Calculated properties

We ran GFN1-xTB (tight binding) on Pd (space group Fm-3m) and found that its bulk modulus is 150 GPa. Measurements on it find a bulk modulus of 189 GPa (fcc).
We ran MACE-MPA-0 (machine-learned potential) on SrMnPbBi (space group I4/mmm) (remark: not the ground state) and found that its bulk modulus is 30 GPa.
When MgHfO₃ (space group R32) is calculated with GGA-PBE, the bulk modulus is 148 GPa.
When Hg₃Sb₂P₄ (space group P4̄3m) is calculated with MACE-MPA-0 (machine-learned potential), the bulk modulus is 46 GPa.
When ordered Sn₀.₅Si₀.₅C (space group R3m) is calculated with SevenNet-0 (machine-learned potential), the bulk modulus is 186 GPa.
When MgCd₂PAs (space group P3m1) is calculated with PET-MAD-S 1.6 (machine-learned potential), the bulk modulus is 62 GPa.
We ran MACE-MPA-0 (machine-learned potential) on Pt₂CoCu₉ (space group P4/mmm) and found that its bulk modulus is 150 GPa.
We ran GGA-PBE on Sr₂TiSnO₆ (space group P4/mmm) and found that its bulk modulus is 156 GPa.
We ran GFN1-xTB (tight binding) on InGa₄AlN₆ (space group P3m1) and found that its bulk modulus is 95 GPa.
When rock-salt ScN (space group Fm3̄m) is calculated with GGA-PBE, the bulk modulus is 203 GPa. Experiment gives it a bulk modulus of 221 GPa (powder, synchrotron XRD in a diamond anvil cell to 53.9 GPa).
We ran PW91 on ordered Sc₀.₅Ga₀.₅N (space group P4/mmm) and found that its bulk modulus is 198 GPa.
We ran PET-MAD-S 1.6 (machine-learned potential) on CaAlGaSe₄ (space group I4̄) and found that its bulk modulus is 28 GPa.